Calculated properties

Compound, Space group, System, Functional, Remark, Result, observed
SnSe₅(40-1), "C2/m, No. 12", "Se termination above Se, Sn and Se, from the bulk band edges", r2SCAN+rVV10, -, E_vac − E_CBM 5.65 eV, -
silicon, -, substitutional Se impurity (Se_Si), r2SCAN with HSE06 band edges, further charges may be stable, PL band width W(300 K) for electron capture by the +2 state 0.17 eV, -
HgCd₂O₃, "R-3m, No. 166", "La at the Hg position (La_Hg), μi fixed by the host's decomposition phases", r2SCAN with HSE06 band edges, further charges may be stable, ΔEf(q = +1) with the Fermi energy at the VBM 2.25 eV; ΔEf(q = 0) with the Fermi energy at the VBM 3.54 eV, -
Aurivillius-phase calcium bismuth tantalate, "Cmc2₁, No. 36", "O vacancy (V_O), at (0, 0.33, 0.43), Wyckoff 4a", r2SCAN with HSE06 band edges, further charges may be stable, full width at half maximum of the emission band at 300 K for hole capture at charge +1 0.68 eV, -
rutile magnesium fluoride, -, "V_F migration, ion charge: -1, path: the easiest", r2SCAN on a learned potential's paths, -, migration energy barrier 0.75 eV, -
huntite-type lanthanum iron borate(11-23), -, "2 O (out of 3 O) termination above B, a half layer of Fe, O, a half layer of O, Fe, a half layer of B, O (out of LaO), a half layer of O and 3 O, from the bulk band edges", HSE06, -, E_vac − E_CBM 4.04 eV, -
Pt₂Si₁.₅Sn₁.₅, "P6₃/mmc, No. 194", random solid solution, r²SCAN, -, formation energy per atom -0.47 eV/atom, -
1T-hafnium disulfide, "P-3m1, No. 164", vanadium at the Hf position, r2SCAN+rVV10 with HSE06 band edges, -, PL band width W(300 K) for electron capture by the 0 state 0.37 eV, -
ZnₓCd₁₋ₓS (x = 0.745), "F-43m, No. 216", random solid solution, r²SCAN, -, formation energy per atom -0.92 eV/atom, -
MnPd₅S(100), "P4/mmm, No. 123", a half layer of MnPd₂ termination above Pd₃S, r²SCAN, -, local magnetic moment of the topmost Mn atoms 4.31 Bohr magnetons, -
antiperovskite Sc3AlC, Pm-3m, "(111) surface, ending in C over Sc3Al", r²SCAN, -, electron work function 4.69 eV, -
Cu12Sb4S13, I-43m, -, r²SCAN, -, volume per atom 18.9 A^3/atom, "volume 19.00 Å³/atom (295 K, diffraction)"